DFT results

crystal; space group; system; functional; remark; result; measured
Ni2AgIn2; P-3m1; -; HSE; -; DOS within ~0.2 eV of E_F 0.363 states/eV per atom; -
KZnP; P6_3/mmc; point defect Se_P, 1 out of 8; r2SCAN+rVV10; -; "computed maximum gap around the Fermi energy 0.951 eV; computed highest occupied to lowest unoccupied eigenvalue gap 0.000 eV"; -
Nb2Mn3Ge; P6_3/mmc; point defect Bi_Ge, with 25% bismuth; EV93; -; "DOS within ~0.4 eV of E_F 0.948 states/eV per atom; spin polarisation in the vicinity of the Fermi level 44.71 %; total magnetization of the cell 13.43 μ_B; maximum spin magnetic moment on a single atom 1.451 μ_B"; -
Fe4Pd3Pt2; Imm2; -; MACE-MPA-0 (machine-learned potential); -; bulk modulus B_0 179 GPa; -
Ta2Mo2CN; P-3m1; (11-20)-oriented surface, film thickness 9.3 Å; HSE; -; vacuum work function 3.74 eV; -
ZrSnS4; P2_1; (100)-oriented surface, film thickness 6.2 Å; GW (G₀W₀@r2SCAN); -; computed VBM–CBM gap 3.36 eV; -
Cd2HgTe3; Pmn2_1; (100)-oriented surface, film thickness 9.2 Å; r2SCAN+D3(BJ)-ATM; -; computed VBM–CBM gap 1.48 eV; -
monoclinic La2MnNiO6; -; neutral point defect O_i, 40-atom host supercell; HSE; doubtful: the cells may differ in a second way, such as a distortion that only some of them made, so their differences needn't come from the stated change; max. displacement of host atoms 0.671 angstrom; -
PdAu7Ag4; P-1; neutral point defect Pd_Ag (next to 3 Ag, 8 Au and 1 Pd), 24-atom host supercell; r²SCAN; -; "average outward relaxation of the first-neighbor shell around the defect -0.013 angstrom; max. displacement of host atoms 0.023 angstrom"; -
Rb; I4/mmm; (001)-oriented surface, film thickness 10.7 Å; r²SCAN; -; "average nearest-neighbor distance 4.983 angstrom; extent of the slab's atomic coordinates along the surface normal 8.416 angstrom; closest atom–atom distance 4.941 angstrom"; -
Cu2InMnSe4; I-42m; point defect Ti_Mn, 1 out of 4; MACE-MPA-0 (machine-learned potential); -; substitution energy -1.40 eV; -
In3GaPSb3; Cm; -; r2SCAN+SOC; doubtful: it includes the strain energy of another functional's geometry; heat of formation -0.25 eV atom⁻¹; -
In2PSb; P1; point defect S_Sb (site 2 of 2), 1 out of 9; r²SCAN; -; "a-axis length 6.214 angstrom; b 7.562 angstrom; c lattice constant 8.806 angstrom; mean dopant–neighbour distance over the 4 closest atoms 2.701 angstrom; per-atom volume change ΔV/V_0 -0.641 %"; -
Al4N3P; Cmc2_1; point defect C_N (site 1 of 2), 1 out of 18; GGA-PBEsol; -; substitution energy 3.72 eV; -
Sr3Ti2O6; I4/mmm; (101)-oriented surface, film thickness 3.8 Å; r²SCAN; -; surface energy per unit area 1.06 J m-2; -
D019 WIr3; -; point defect Fe_Ir, 1 out of 18; r2SCAN+rVV10; -; substitution energy 0.44 eV; -
Mg2CdHgTeSe3; P1; -; r²SCAN; -; heat of formation -0.90 eV atom⁻¹; -
Nb2W2S7Te; P1; neutral point defect Vac_Nb (4-fold site), 24-atom host supercell; r2SCAN+D3(BJ); -; "average outward relaxation of the first-neighbor shell around the defect -0.114 angstrom; max. displacement of host atoms 0.442 angstrom"; -
SrNi2Ge; R-3m; -; GGA-PBEsol; -; bulk modulus B_0 80 GPa; -
Sc6GaN7; C2/m; point defect C_N (site 4 of 4), 1 out of 21; PET-OMat-S (machine-learned potential); -; substitution energy 3.78 eV; -
CaY4Pt5; -; (101)-oriented slab, roughly 10 Å in thickness, a {510} face of the cubic parent, outermost platinum substituted with nickel; GGA-PBEsol; -; DOS within ~0.2 eV of E_F 0.607 states/eV per atom; -
PdNi5; P-62m; -; PBEsol+SOC; -; net spin moment 0.59 μ_B/atom; -
W2C; P-31m; (11-20) surface, 7.8 Å film; GGA-PBEsol; -; vacuum work function 3.98 eV; W2C (phase not stated): work function 4.58 eV (Richardson value, A = 190 A/cm2K2, thermionic emission)
Sr2SnO4; P4_2/ncm; point defect Cr_Sn, 1 out of 4; DD-RSH-CAM; doubtful; computed maximum gap around the Fermi energy 4.843 eV; undoped Sr2SnO4 (Cmce): optical gap 4.6 eV (roughly, at an unstated temperature, by optical absorption)
Ti2ZnAl3; -; (100)-oriented slab, thickness: approx. 8 Å, indexing: ordered cell, substitution: Sn for outermost Al; vdW-DF-cx; -; vacuum work function 4.52 eV; -
Cd5Zn2S7; P1; point defect Hg_Cd (site 5 of 5), 1 out of 10; r²SCAN; -; "computed maximum gap around the Fermi energy 1.572 eV; computed highest occupied to lowest unoccupied eigenvalue gap 1.572 eV"; -
Mg4PtPdGe2; P-6m2; (11-20)-oriented surface, film thickness 10.9 Å; r2SCAN+SOC; -; computed VBM–CBM gap 0.00 eV; -
Mo3VS4Te4; Imm2; neutral point defect Va_Mo (4-fold site), 24-atom host supercell; HSE; -; DOS within ~0.4 eV of E_F 0.165 states/eV per atom; -
WSSe; Pmma; -; r2SCAN+D3(BJ); -; "a-axis length 12.79 angstrom; b 3.232 angstrom; c lattice constant 5.591 angstrom; crystallographic density D_x 8.475 g cm⁻³; average nearest-neighbor distance 2.442 angstrom; mean layer spacing 6.395 angstrom"; -
Zr3NiCu2Al3; P-62m; (10-10)-oriented surface, film thickness 16.9 Å; LDA; doubtful: it includes the strain energy of another functional's geometry; surface energy per unit area 2.26 J m-2; -
HfNi4Si2; P4_2/mnm; -; mBEEF; -; DOS within ~0.4 eV of E_F 0.719 states/eV per atom; -
AgMnTiS4; Imma; In substituting for Ti, 1 in 4; GGA-PBEsol; -; "DOS within ~0.4 eV of E_F 0.485 states/eV per atom; total magnetization of the cell 0.062 μ_B; maximum spin magnetic moment on a single atom 2.845 μ_B"; -